Computed values

When a (010)-oriented ordered Hf0.25Zr0.5Ti0.25O2 surface in Cmmm (3.4 Å film) is calculated with r2SCAN meta-GGA, the calculated VBM–CBM gap is 0.00 eV.
When magnesium germanium nitride in P3m1 is calculated with PBE+D3(BJ) (remark: doubtful: it includes the strain energy of another functional's geometry), the formation energy per atom is -0.56 eV/atom.
When NbCr3C4 in C2/m is calculated with PET-OMat-S (machine-learned potential), the formation energy per atom is 0.02 eV/atom.
When Hg2SSe in Cm is calculated with GGA-PBEsol, the volume per atom is 27.2 Å³/atom.
When TiMoWReS8 in Pmm2 is calculated with PET-OMAD-S (machine-learned potential) (remark: doubtful: it includes the strain energy of another functional's geometry), the TiMo2ReS8–TiW2ReS8 mixing energy (Pmm2 endmembers as reference) is 0.940 meV per atom.
We ran vdW-DF-cx on a (100)-oriented hafnium(IV) oxide surface in P42/nmc (3.6 Å film) (remark: doubtful: it includes the strain energy of another functional's geometry) and found that its surface energy σ is 1.27 J m-2.
When silver tin diselenide in R-3m is calculated with GGA-PBEsol, the density of states within about 0.4 eV of the Fermi energy is 0.278 states/eV per atom.
When a neutral Te-on-Sb antisite in SnBiSbTe4 in R3m (28-atom cell) is calculated with rev-vdW-DF2, the avg. 1NN radial relaxation around the defect (+ outward, − inward) is 0.029 Å and the maximum host-atom displacement Δr_max is 0.079 Å.
When antimony at the lead position (Sb(Pb)) in a sheet of PbSn3O4 (1 in 4) is calculated with revPBE+D3 (remark: doubtful: the moment doesn't fit the electron count, so bands are partly filled on this k-mesh), the total spin moment ms of the cell is 0.500 Bohr magnetons and the largest atomic spin magnetic moment is 0.056 Bohr magnetons.
When the (11-20) surface of Al2PSb in R3m (16.6 Å film) is calculated with PBE+D3, the IP is 4.68 eV.
When a (001)-oriented palladium monosilicide surface in P4/nmm (5.0 Å film) is calculated with GGA-PBEsol, the E_vac − EF is 4.46 eV.
We ran WC on a (10-10)-oriented ω-titanium surface (18.5 Å film) and found that its density of states within about 0.2 eV of the Fermi energy is 1.149 states/eV per atom.
We ran GGA-PBEsol on a neutral manganese vacancy defect (Vac(Mn)) (site 2 of 2) in Mn3NiF8 in P2/m (24-atom cell) and found that its total spin moment ms of the cell is 11 Bohr magnetons and its largest atomic spin magnetic moment is 4.210 Bohr magnetons.
When the (11-20) surface of YAl3N4 in P3m1 (8.2 Å film) is calculated with GGA-PBE, the electron affinity χ is 2.36 eV.
When YGaAlN3 in Cm is calculated with SevenNet-0 (machine-learned potential), the Voigt–Reuss–Hill shear modulus is 49.16 GPa, the E_Hill is 131.3 GPa, the max. Γ phonon freq. (computed cell) is 688.8 1/cm, the νH is 0.335, the longitudinal acoustic velocity (polycrystalline average) is 6.546 km s⁻¹ and the S-wave velocity of the polycrystalline material is 3.259 km s⁻¹.
When CdPb3O4 in P4mm is calculated with PBE+D3(BJ), the cell parameter a is 4.166 Å, the c-axis lattice parameter is 8.767 Å, the crystal density is 8.708 g/cc, the mean nearest-neighbour distance is 2.309 Å and the average interlayer spacing is 8.767 Å.
We ran GGA-PBE on Pb2ZrTiO6 in I4mm and found that its volume per atom is 14.2 Å³/atom.
When a (100)-oriented orthorhombic perovskite calcium manganese oxide surface (10.7 Å film) is calculated with r2SCAN meta-GGA (remark: not the ground state), the electron affinity χ is 5.50 eV.
When a (110) thin film of indium monoarsenide (about 11 Å thick, with Sb for the outermost As) is calculated with SCAN, the IP is 4.58 eV.
When zinc-blende ZnS in F-43m is calculated with GGA-PBE, the longitudinal acoustic velocity (polycrystalline average) is 5.355 km s⁻¹, the S-wave velocity of the polycrystalline material is 2.904 km s⁻¹ and the θD from elastic constants is 354.1 K. As measured, it has a longitudinal speed of sound of 5.31 km/s (sphalerite, mean value for mineral), a transverse speed of sound of 2.78 km/s (from the shear modulus and density) and a Debye temperature of 315 K (cubic, 300 K).
When a (001) film of Y2Al3As2 (about 14 Å thick (on the ordered crystal's own axes), with Sb for the outermost As) is calculated with PW91, the density of states within about 0.2 eV of the Fermi energy is 0.321 states/eV per atom.
When Ag3Rh in Pm-3m is calculated with GGA-PBEsol, the crystal density is 11.17 g/cc, the mean nearest-neighbour distance is 2.820 Å, the cell parameter a is 3.988 Å, the Rh–neighbour distance averaged over the 12 closest atoms is 2.820 Å and the Ag–neighbour distance averaged over the 12 closest atoms is 2.820 Å.
When tin at the germanium position (Sn(Ge)) (site 1 of 2) in ordered Si2.5Ge1.5C in C2 (1 in 9) is calculated with RPBE (remark: doubtful: it includes the strain energy of another functional's geometry), the substitutional energy is 0.46 eV.
We ran GGA-PBEsol on In2Sc3GaN6 in Cm (remark: doubtful: the cell and its end members may not have kept one structure) and found that its InGa2N3–InSc2N3 mixing energy (Cm endmembers as reference) is 61.93 meV per atom.
We ran WC on ordered Ba0.5Sr0.5TiO3 in I4mm and found that its volume per atom is 12.3 Å³/atom.
When a (11-20)-oriented Na3Cl2Br surface in P-6m2 (6.0 Å film) is calculated with GGA-PBE, the mean nearest-neighbour distance is 2.725 Å, the film thickness (nucleus to nucleus) is 4.352 Å and the shortest interatomic distance is 2.642 Å.
When a sheet of r-BN in R3m (5 layers) is calculated with HSE06@PBE (remark: doubtful), the IP is 6.13 eV.
We ran GGA-PBEsol on a (001)-oriented B27 titanium monosilicide surface (7.4 Å film) and found that its surface energy σ is 2.70 J m-2.
When Bi substituting for Si in Hg6Si2O7 in C2/m (1 in 4) is calculated with GGA-PBEsol, the cell parameter a is 11.93 Å, the cell length b is 7.792 Å, the c-axis lattice parameter is 6.185 Å, the average bond length at the dopant site (4 nearest neighbors) is 2.097 Å and the change in cell volume per atom is 6.029 %.
We ran vdW-DF-C09 on aluminum at the scandium position (Al(Sc)) in InScGa2O6 in R3 (1 in 4) (remark: doubtful: it includes the strain energy of another functional's geometry) and found that its substitutional energy is 1.84 eV.
When a (100)-oriented potassium aluminium tetrafluoride surface in I-4m2 (14.6 Å film) is calculated with r²SCAN+rVV10, the surface energy σ is 0.30 J m-2.
When a neutral tantalum vacancy defect (Vac(Ta)) in TaNb2N3 in R32 (under -1% of biaxial strain in the (0001) plane, 24-atom cell) is calculated with HSE06 hybrid DFT (remark: doubtful), the total spin moment ms of the cell is 0.250 Bohr magnetons and the largest atomic spin magnetic moment is 0.035 Bohr magnetons.